Computed values

Calculations on a (110)-cut slab of Hf3RhCu2 (~9 Å slab cut parallel to the {110} planes of the cubic parent structure) with PBEsol yield a cell length a of 4.613 Å, a unit cell dimension b of 9.324 Å, an average nearest-neighbour interatomic distance of 2.668 Å and an out-of-plane distance between the outermost atoms of 7.054 Å.

Calculations on Y2S3 (Pnma) with r2SCAN yield a cell length a of 10.64 Å, a unit cell dimension b of 3.872 Å and a unit-cell edge length c of 10.51 Å.

With r2SCAN, we obtain for a Pb_Mg center in Ba2MgAl7 (P-4m2) (1 out of 4) a cell length a of 4.619 Å, a unit-cell edge length c of 11.49 Å, a mean distance between the dopant and its 4 nearest neighbours of 2.851 Å and a change in cell volume per atom of 0.539 %.

Calculations on ZrTi2Nb2N5 (I4mm) with r2SCAN yield a cell length a of 3.094 Å, a unit-cell edge length c of 22.13 Å, a volumetric mass density of 6.944 g/cc, an average nearest-neighbour interatomic distance of 2.135 Å and a shortest interatomic distance of 2.028 Å.

With r2SCAN, we obtain for PtAu2Cu3 (C2/m) a cell length a of 3.990 Å, a unit cell dimension b of 11.98 Å and a unit-cell edge length c of 7.090 Å.

Calculations on InGa5PAs5 (Pm) with r2SCAN yield a cell length a of 6.992 Å, a unit cell dimension b of 4.035 Å and a unit-cell edge length c of 9.879 Å.

With r2SCAN, we obtain for a Pt_Cu center in AgCuIn4 (Fmmm) (1 out of 4) a cell length a of 9.556 Å, a unit cell dimension b of 9.470 Å, a unit-cell edge length c of 11.29 Å, a mean distance between the dopant and its 10 nearest neighbours of 2.854 Å and a change in cell volume per atom of 0.563 %.

Calculations on an As_N center (site 2 of 4) in HfZr4CN4 (I4mm) (1 out of 20) with r2SCAN yield a cell length a of 3.281 Å, a unit-cell edge length c of 23.20 Å, a mean distance between the dopant and its 6 nearest neighbours of 2.505 Å and a change in cell volume per atom of 2.640 %.

Calculations on Sr3Cu2Ga7 (C2/m) with r2SCAN yield a cell length a of 9.792 Å, a unit cell dimension b of 5.662 Å, a unit-cell edge length c of 9.277 Å, a volumetric mass density of 6.051 g/cc, an average nearest-neighbour interatomic distance of 2.748 Å and a cell angle beta (conventional cell) of 110.5 degrees.

Calculations on Mo substituting for Zr in Zr4FeCo (I422) (1 in 16) with r2SCAN yield a cell length a of 6.233 Å, a unit-cell edge length c of 5.609 Å, a mean distance between the dopant and its 4 nearest neighbours of 2.579 Å and a change in cell volume per atom of -1.938 %.

Calculations on Na2PbCdCl6 (R3) with r2SCAN yield a cell length a of 6.990 Å and a unit-cell edge length c of 18.86 Å.

Calculations on a Zr_Pd center in delafossite PdCoO2 (R-3m) (1 out of 7) with r2SCAN yield a cell length a of 2.834 Å, a unit-cell edge length c of 18.02 Å, a mean distance between the dopant and its 2 nearest neighbours of 2.052 Å and a change in cell volume per atom of 2.079 %.

Calculations on a Nb_Ti center in ordered Hf0.5Ti0.5VGe (I4mm) (1 out of 5) with r2SCAN yield a cell length a of 3.654 Å, a unit-cell edge length c of 14.18 Å, a mean distance between the dopant and its 5 nearest neighbours of 2.699 Å and a change in cell volume per atom of 0.119 %.

Calculations on an Ir_Pt center in Ti2Pt2Pd (P4/mbm) (1 out of 12) with r2SCAN yield a cell length a of 7.329 Å, a unit-cell edge length c of 2.968 Å, a mean distance between the dopant and its 11 nearest neighbours of 2.724 Å and a change in cell volume per atom of -0.315 %.

Calculations on an As_S center (next to 3 Re) in TaRe3S4Te4 (R3m) (1 out of 16) with r2SCAN yield a cell length a of 7.095 Å, a unit-cell edge length c of 18.49 Å, a mean distance between the dopant and its 3 nearest neighbours of 2.481 Å and a change in cell volume per atom of 0.217 %.

Calculations on Pb6Se5Te (Pmmm) with r2SCAN yield a cell length a of 4.404 Å, a unit cell dimension b of 6.262 Å and a unit-cell edge length c of 13.23 Å.

Calculations on MgScGa (P63/mmc) with r2SCAN yield a cell length a of 4.755 Å and a unit-cell edge length c of 5.877 Å.

With HSE06, we obtain for Cu4TiTe4 (I-42m) a cell length a of 5.989 Å, a unit-cell edge length c of 12.12 Å, a volumetric mass density of 6.209 g/cc, an average nearest-neighbour interatomic distance of 2.575 Å and a mean Cu–neighbor distance (4 nearest neighbors) of 2.605 Å.

With r2SCAN, we obtain for an Os_Fe center (next to 8 Fe) in D03 Fe3Ga (Fm-3m) (1 out of 24) a cell length a of 5.817 Å, a mean distance between the dopant and its 8 nearest neighbours of 2.571 Å and a change in cell volume per atom of 1.165 %.

Calculations on MoGeSi (P4/mmm) with r2SCAN yield a cell length a of 3.262 Å, a unit-cell edge length c of 8.011 Å, a volumetric mass density of 7.663 g/cc, an average nearest-neighbour interatomic distance of 2.622 Å and a shortest interatomic distance of 2.552 Å.

Calculations on Sn substituting for Ga (4-fold site) in YRh2Ga2 (Cmme) (1 in 12) with r2SCAN yield a cell length a of 6.028 Å, a unit cell dimension b of 6.018 Å, a unit-cell edge length c of 9.911 Å, a mean distance between the dopant and its 4 nearest neighbours of 2.607 Å and a change in cell volume per atom of 1.343 %.

With HSE06, we obtain for YCrO4F (C2/m) a cell length a of 9.212 Å, a unit cell dimension b of 7.148 Å and a unit-cell edge length c of 6.629 Å.

Calculations on Fe5Co3Pt8 (Pm) with r2SCAN yield a cell length a of 5.430 Å, a unit cell dimension b of 3.721 Å and a unit-cell edge length c of 11.19 Å.

With r2SCAN, we obtain for In3BiTe2 (I4/mmm) a cell length a of 4.426 Å and a unit-cell edge length c of 18.63 Å.

Calculations on Ge substituting for Sb (site 3 of 3) in InAl5As3Sb3 (P3m1) (1 in 9) with r2SCAN yield a cell length a of 4.196 Å, a unit-cell edge length c of 20.91 Å, a mean distance between the dopant and its 4 nearest neighbours of 2.447 Å and a change in cell volume per atom of -1.474 %.

With r2SCAN, we obtain for Ti2TaSn (P4_2/mmc) a cell length a of 5.230 Å and a unit-cell edge length c of 5.293 Å.

With HSE06, we obtain for K2S2O5 (P2_1/m) a cell length a of 6.996 Å, a unit cell dimension b of 6.196 Å and a unit-cell edge length c of 7.715 Å. Experimentally, it has a = 6.921, b = 6.16, c = 7.537 Å (single crystal, 298 K, single-crystal X-ray diffraction, on the paper's own axes).

With r2SCAN, we obtain for Ti2WNb2C5 (R3m) a cell length a of 3.109 Å and a unit-cell edge length c of 38.09 Å.

Calculations on TaNb14Rh (P4/mmm) with r2SCAN yield a cell length a of 6.563 Å and a unit-cell edge length c of 6.553 Å.

With r2SCAN, we obtain for a Ga_In center in ordered AgInS1.5Se0.5 (C2) (1 out of 12) a cell length a of 12.83 Å, a unit cell dimension b of 5.903 Å, a unit-cell edge length c of 5.985 Å, a mean distance between the dopant and its 4 nearest neighbours of 2.331 Å and a change in cell volume per atom of -1.044 %.

Calculations on RuRh2Ga3 (P-3m1) with r2SCAN yield a cell length a of 4.237 Å, a unit-cell edge length c of 10.39 Å, a volumetric mass density of 10.61 g/cc, an average nearest-neighbour interatomic distance of 2.576 Å and a shortest interatomic distance of 2.559 Å.

With r2SCAN, we obtain for NiCo2Se4 (I4_1/amd) a cell length a of 6.947 Å and a unit-cell edge length c of 9.827 Å.